Within DFT (PBEsol), ordered Sc0.5Ga0.5N [P4/mmm, #123] (-0.8% [110] uniaxial strain) is found to have an energy relative to the unstrained cell of 0.640 meV/atom and a uniaxial stress, positive in tension of -2.450 GPa.

NiFe [R-3m, #166] was studied in DFT-LDA, where its mean Fermi velocity equals 3.359 10⁵ m/s and its largest spin moment on one atom equals 2.164 μB. Measurements on Fe0.5Ni0.5 (alloy, Fm-3m) find an ordered moment of 2.6 μB (for Fe, neutron diffraction and magnetometry).

Within HSE03, ordered ZnS0.5Se0.25Te0.25 [P1, #1] (P1 ordered phase, 58% dissimilar pairs) (remark: doubtful: it includes the strain energy of another functional's geometry) is found to have an energy relative to the Cm order of 5.944 meV/atom.

MgSnO2 [P21/m, #11] (under +3.6% shear between [001] and [010]) was studied in PBE+D3(BJ), where its energy relative to the unstrained cell equals 3.674 meV/atom and its shear stress equals 2.079 GPa.

Within revTPSS, Co2PtNi [Cmmm, #65] is found to have a density of states within about 0.2 eV of the Fermi level of 0.924 states/eV per atom, a mean Fermi velocity of 3.566 10⁵ m/s, a spin polarisation near the Fermi level of -65.81 % and a largest spin moment on one atom of 1.760 μB.

ordered Hf0.5Zr0.5Mo2N3 [C2/m, #12] was studied in PET-OMat-S (machine-learned potential) (remark: without LO-TO splitting), where its highest zone-center phonon frequency equals 644 cm⁻¹.

Within DFT (PBE), NbOsO4 [Cmmm, #65] (+2% [100] uniaxial strain) is found to have a density of states within about 0.2 eV of the Fermi level of 0.482 states/eV per atom, an energy relative to the unstrained cell of 6.375 meV/atom and a uniaxial stress, positive in tension of 9.121 GPa.

TiCoAgAl [P4mm, #99] was studied in DFT (PBE) (remark: doubtful), where its mean Fermi velocity equals 2.389 10⁵ m/s.

PbZnSe2 [R-3m, #166] was studied in DFT (PBEsol) (remark: without LO-TO splitting), where its highest zone-center phonon frequency equals 163 cm⁻¹.

Within r2SCAN meta-GGA, LiLaVO4 [P4/nmm] is found to have a largest spin moment on one atom of 0.940 μB.

Within DFT (PBEsol), PtOS [Cmmm, #65] is found to have a formation energy of -0.3 eV per atom.

monoclinic NaOH [P21/m, #11] (under biaxial strain of +0.75% in the (010) plane) was studied in DFT (PBEsol), where its mean electron effective mass equals 0.46 electron masses.

Within r2SCAN meta-GGA, W2MoO9 [Cmmm] (-0.75% biaxial strain in the (001) plane) is found to have a volume of 15 Å³ per atom.

Within DFT (PBEsol), HfSi5N8 [I-4] (remark: doubtful: it includes the strain energy of another functional's geometry) is found to have a formation energy of -1.1 eV per atom.

ordered Na0.5Li0.5NbO3 [R32, #155] was studied in DFT (PBE) (remark: doubtful: it includes the strain energy of another functional's geometry), where its formation energy equals -2.5 eV per atom.

WS2 [P63/mmc, #194] (under biaxial strain of -2% in the (0001) plane) was studied in PET-OMat-S+D3(BJ) (machine-learned potential), where its energy relative to the unstrained cell equals 12.57 meV/atom and its mean in-plane stress, positive in tension equals -5.938 GPa.

LaMn2Ge2 [I4/mmm, #139] (under biaxial strain of -1.5% in the (001) plane) was studied in DFT-LDA, where its density of states within about 0.2 eV of the Fermi level equals 0.622 states/eV per atom, its spin polarisation near the Fermi level equals 0.65 %, its largest spin moment on one atom equals 1.730 μB, its energy relative to the unstrained cell equals 4.542 meV/atom and its mean in-plane stress, positive in tension equals -2.775 GPa. Experiment gives unstrained LaMn2Ge2 (ThCr2Si2-type tetragonal, I4/mmm) an ordered moment of 3.13 μB (for Mn, 28 K, powder neutron diffraction).

SnZn4S3Se2 [R3m, #160] was studied in LAK (remark: doubtful: it includes the strain energy of another functional's geometry), where its formation energy equals -0.8 eV per atom.

Co5Pd [P-3m1] was studied in EAM (force field), where its shear modulus (Hill average) equals 60.14 GPa, its Young's modulus (Hill average) equals 162.7 GPa, its elastic constant C11 equals 256.8 GPa, its elastic constant C12 equals 157.2 GPa, its elastic constant C13 equals 125.8 GPa and its elastic constant C33 equals 321.0 GPa.

Within DFT (PBEsol), α-PbO2-type ZnF2 is found to have a calculated band gap of 3.4 eV. Measurements on ZnF2 (P42/mnm) find a band gap of 7.0 eV.

LiCrRu2 [Fm-3m, #225] (+1% biaxial strain parallel to (001), zero out-of-plane strain) was studied in PET-MAD-S 1.6 (machine-learned potential) (remark: without LO-TO splitting), where its highest zone-center phonon frequency equals 499 cm⁻¹.

Within RPBE, Ni2HfMnO6 [R3] (on the lattice of Ni2HfTiO6) is found to have a net magnetic moment of 0.7 μB per atom.

α-quartz SiO2 [P3221, #154] was studied in MACE-MPA-0 (machine-learned potential), where its volume equals 13 Å³ per atom. When it is measured, the volume is 12.58 Å³/atom (298 K, diffraction).

Li5NCl2 [R-3m, #166] (-1.5% [1-100] uniaxial strain) was studied in r2SCAN+D3(BJ)-ATM, where its energy relative to the unstrained cell equals 0.834 meV/atom and its uniaxial stress, positive in tension equals -1.370 GPa.

Within DFT (PBEsol), GdNi2B2C [I4/mmm, #139] is found to have a density of 7.994 g/cm³, a mean distance to the nearest neighbour of 1.853 Å, a lattice constant a of 3.549 Å, a lattice constant c of 10.17 Å and a mean distance from the Gd site to its 4 nearest neighbours of 2.510 Å. Measurements on it find a = 3.588, c = 10.392 Å (298 K).

Within DFT (PBE), NaC [I41/acd, #142] (under biaxial strain of +2.25% in the (001) plane) is found to have a strain normal to the (001) plane of -1.224 %.

Within DFT (PBE), Ti2Si3C5 [P3m1, #156] (remark: doubtful) is found to have a mean electron effective mass of 0.93 electron masses.

Within PET-OMat-S (machine-learned potential), Mn4Al11 [P-1] (+2.4% biaxial strain in the (100) plane) is found to have an energy relative to the unstrained cell of 10.13 meV/atom and a mean in-plane stress, positive in tension of 4.936 GPa.

tetragonal perovskite BaTiO3 (under biaxial strain of +3% in the (100) plane) was studied in rigid-ion Morse (force field) (remark: doubtful), where its volume equals 13 Å³ per atom. Experiment gives unstrained BaTiO3 (P4mm) a volume of 12.85 Å³/atom (diffraction).

Within DFT (PBE), Ni2B [I4/mcm, #140] (under biaxial strain of +2% in the (100) plane) is found to have a density of states within about 0.2 eV of the Fermi level of 0.625 states/eV per atom and an energy relative to the unstrained cell of 8.022 meV/atom.

chalcopyrite ZnGeP2 (+0.5% [001] uniaxial strain) was studied in optB88-vdW, where its calculated band gap equals 1.0 eV. In experiments on unstrained ZnGeP2 (I-42d), the band gap is 2.0 eV (single crystal, absorption edge and electroreflectance).

Mn3O4 [I41/amd] (-1.5% uniaxial strain along [001]) was studied in DFT (PBE) (remark: not the ground state), where its mean transverse strain equals 0.423 %.